DFT results

Q: What does r2SCAN give for tetragonal LuRu2Si2 (space group I4/mmm)?
A: The shear modulus is 84 GPa and the Young's modulus is 217 GPa.

Task: estimate the r²SCAN+U result for triclinic Mo5O24Re3 (space group P1).
Answer: shear modulus 56.7 GPa and Young's modulus 119 GPa

Task: estimate the r2SCAN result for hexagonal Co2CrSi2V (space group P-62m).
Answer: shear modulus 123 GPa and Young's modulus 298 GPa

Task: estimate the r²SCAN+U result for rhombohedral Ca3O4Ti (space group R-3m).
Answer: shear modulus 83 GPa and Young's modulus 204 GPa

Task: estimate the r2SCAN result for La2Er2Mg2InAl (space group Fmm2).
Answer: shear modulus 20 GPa and Young's modulus 52 GPa

Q: What does r2SCAN give for AlB2-type HfB2 (space group P6/mmm)?
A: The shear modulus is 253 GPa and the Young's modulus is 572 GPa.
Measurements on it find a shear modulus of 223 GPa (ceramic) and a Young's modulus of 500 GPa (AlB2 type).

Task: estimate the PBEsol result for Ti3Ni8Zn5 (space group Pm-3m).
Answer: shear modulus 49 GPa and Young's modulus 135 GPa

Task: estimate the r2SCAN result for monoclinic AlO4P (space group Cc).
Answer: shear modulus 17 GPa and Young's modulus 43 GPa
When AlO4P (berlinite, P3121) is measured, the shear modulus is 33 GPa (298 K, isotropic average, constant electric field).

Q: What does r²SCAN+U give for tetragonal CrO5V (space group P4/n)?
A: The shear modulus is 37 GPa and the Young's modulus is 84 GPa.

Q: What does r2SCAN give for monoclinic Ca2FeLaNb2NiO12Sr (space group Cc)?
A: The shear modulus is 75 GPa and the Young's modulus is 192 GPa.

Task: estimate the r²SCAN+U+rVV10 result for orthorhombic Cl7Fe2K2 (space group Imma).
Answer: shear modulus 16 GPa and Young's modulus 42 GPa

Q: What does r²SCAN+U give for HoCrO4 (space group I41/amd)?
A: The shear modulus is 54 GPa and the Young's modulus is 143 GPa.

Task: estimate the r²SCAN+U result for monoclinic CuInMnO4 (space group P2/m).
Answer: shear modulus 55 GPa and Young's modulus 148 GPa

Q: What does r2SCAN give for cubic Cr4CH3 (space group Pm-3m)?
A: The shear modulus is 148 GPa and the Young's modulus is 352 GPa.

Q: What does r2SCAN give for monoclinic O11Y2Zr4 (space group Cm)?
A: The shear modulus is 97 GPa and the Young's modulus is 251 GPa.
When (ZrO2)0.8(Y2O3)0.2 (alloy, cubic, Fm-3m) is measured, the Young's modulus is 185 GPa (single crystal, 293 K, static modulus, after annealing).

Task: estimate the r2SCAN result for Ba2Mn2Co4Ni4Be3Si3As4 (space group I4/mmm).
Answer: shear modulus 48 GPa and Young's modulus 125 GPa

Task: estimate the r2SCAN result for monoclinic Cr2O7W (space group Cm).
Answer: shear modulus 52 GPa and Young's modulus 140 GPa

Task: estimate the r2SCAN result for rhombohedral I2Na5P (space group R-3m).
Answer: shear modulus 10 GPa and Young's modulus 25 GPa

Task: estimate the r2SCAN result for tetragonal Co2PPd4 (space group P4/mmm).
Answer: shear modulus 68 GPa and Young's modulus 182 GPa

Q: What does r2SCAN give for ClF6 (space group Im-3m)?
A: The shear modulus is 4 GPa and the Young's modulus is 11 GPa.

Q: What does r2SCAN give for rocksalt BrLi (space group Fm-3m)?
A: The shear modulus is 19 GPa and the Young's modulus is 45 GPa.
Measurements on it find a shear modulus of 15.06 GPa (rock salt, 295 K, Hill average of single-crystal elastic constants, ultrasonic pulse) and a Young's modulus of 37.67 GPa (NaCl structure, polycrystal, 298 K, Voigt-Reuss-Hill average of single-crystal constants, from single-crystal elastic constants).

Task: estimate the r2SCAN result for MoRu3P2 (space group Pmc21).
Answer: shear modulus 124 GPa and Young's modulus 323 GPa

Task: estimate the r²SCAN+rVV10 result for CsYSn4S10 (space group P-1).
Answer: shear modulus 17 GPa and Young's modulus 43 GPa

Q: What does r2SCAN give for tetragonal GeSn3 (space group P-4m2)?
A: The shear modulus is 29.2 GPa and the Young's modulus is 73 GPa.

Q: What does r²SCAN+U give for cubic F3InMn (space group Pm-3m)?
A: The shear modulus is 26 GPa and the Young's modulus is 71 GPa.

Q: What does r2SCAN give for trigonal Co2Ru6V3Zn (space group P-3m1)?
A: The shear modulus is 111 GPa and the Young's modulus is 289 GPa.

Q: What does r²SCAN+rVV10 give for tetragonal GaIn3Sb4 (space group I-42m)?
A: The shear modulus is 25 GPa and the Young's modulus is 64 GPa.

Q: What does r²SCAN+rVV10 give for orthorhombic As2Au2BaCa (space group Pnnm)?
A: The shear modulus is 34 GPa and the Young's modulus is 86 GPa.

Q: What does r²SCAN+rVV10 give for monoclinic InSb (space group C2/m)?
A: The shear modulus is 18 GPa and the Young's modulus is 48 GPa.
When InSb (F-43m) is measured, the shear modulus is 22.1 GPa (isotropic average of measured elastic constants). When InSb (zincblende, F-43m) is measured, the Young's modulus is 61.9 GPa (isotropic polycrystal average).

Task: estimate the r²SCAN+rVV10 result for Mg3Mo2O8F2 (space group R-3m).
Answer: shear modulus 16.4 GPa and Young's modulus 42.1 GPa

Q: What does r2SCAN give for Cr2N (space group P-31m)?
A: The shear modulus is 133 GPa and the Young's modulus is 320 GPa.
In the lab, Cr2N (P-31m) shows a Young's modulus of 313.8 GPa (hexagonal).

Q: What does r²SCAN+U give for monoclinic LiMnO2 (space group C2/c)?
A: The shear modulus is 52 GPa and the Young's modulus is 132 GPa.